We ran DFT (r2SCAN) on Mg$_{3}$B$_{2}$N$_{4}$ (P2/c, no. 13) and found that its calculated band gap is 3.1 eV.

When GaAsO4 (Cmcm) (no spin) is calculated with r2SCAN+U, the calculated band gap is 2.8 eV.

When Cs$_{2}$AgF$_{6}$ (I4/mmm, no. 139) is calculated with hybrid DFT (HSE06), the calculated band gap is 2.2 eV.

When Sr$_{2}$HgF$_{6}$ (P$\bar{3}$m1, no. 164) is calculated with G0W0 with spin-orbit coupling, the calculated band gap is 5.4 eV.

When BiCuO$_{2}$ (P4/nmm, no. 129) is calculated with hybrid DFT (HSE06), the calculated band gap is 1.5 eV.

When CsSrBi (P4/nmm, no. 129) (start: r²SCAN) is calculated with GW (G₀W₀@r2SCAN), the calculated band gap is 1.9 eV.

We ran DFT (r2SCAN) on Th$_{2}$Co$_{15}$Ni$_{2}$ (R$\bar{3}$m, no. 166) and found that its calculated band gap is 0.0 eV.

When Lu$_{2}$ZrS$_{4}$ (Cmmm, no. 65) is calculated with DFT (r2SCAN), the calculated band gap is 0.0 eV.

We ran hybrid DFT (HSE06) on Li$_{2}$SiAs$_{2}$ (P$\bar{4}$m2, no. 115) and found that its calculated band gap is 0.5 eV.

As measured, LaAlO3 (R-3c) has a band gap of 5.6 eV (single crystal, optical measurement). When cubic lanthanum aluminium oxide is calculated with DFT (PBE), the calculated band gap is 3.5 eV.

We ran PBE0 on Li2Mg(CO3)2 (P-3) and found that its calculated band gap is 7.4 eV.

When Rb$_{2}$NaGdCl$_{6}$ (I4/m, no. 87) is calculated with DFT (r2SCAN), the calculated band gap is 4.4 eV.

When Cs$_{2}$AuInBr$_{6}$ (I4/mmm, no. 139) is calculated with hybrid DFT (HSE06), the calculated band gap is 1.2 eV.

We ran DFT (PBE) on Y$_{2}$IrAu (Fm$\bar{3}$m, no. 225) and found that its calculated band gap is 0.0 eV.

As measured, CsCu2Cl3 (Cmcm) has an optical gap of 4.33 eV (film, 90 K, optical absorption). When CsCu2Cl3 (Cmcm) is calculated with hybrid DFT (HSE06), the calculated band gap is 3.7 eV.

When SrPtIn$_{4}$ (Cmcm, no. 63) is calculated with DFT (r2SCAN), the calculated band gap is 0.0 eV.

We ran r2SCAN+rVV10 on iron germanium telluride (P6$_{3}$/mmc, no. 194) and found that its calculated band gap is 0.0 eV.

We ran DFT (r2SCAN) on Tl$_{2}$Sn$_{2}$S$_{3}$ (C2/c, no. 15) and found that its calculated band gap is 1.0 eV.

We ran DD-r2SCANH with spin-orbit coupling on Cs2CaTe2 (Ibam) and found that its calculated band gap is 3.9 eV.

We ran DFT (r2SCAN) on LiPbGaF$_{6}$ (P$\bar{3}$1c, no. 163) and found that its calculated band gap is 5.5 eV.

In the lab, LiRh (P-6m2) shows a band gap of 0 eV (a metal, no gap). When LiRh (P-6m2) is calculated with r2SCAN+rVV10, the calculated band gap is 0.0 eV.

When LaCuCl$_{4}$ (I4$_{1}$/a, no. 88) is calculated with hybrid DFT (HSE06), the calculated band gap is 4.0 eV.

When SrPd$_{2}$Hg (P6$_{3}$/mmc, no. 194) (spin-paired calculation) is calculated with DFT (r2SCAN), the calculated band gap is 0.0 eV.

We ran hybrid DFT (HSE06) on Li$_{7}$NbO$_{6}$ (R3, no. 146) and found that its calculated band gap is 5.4 eV.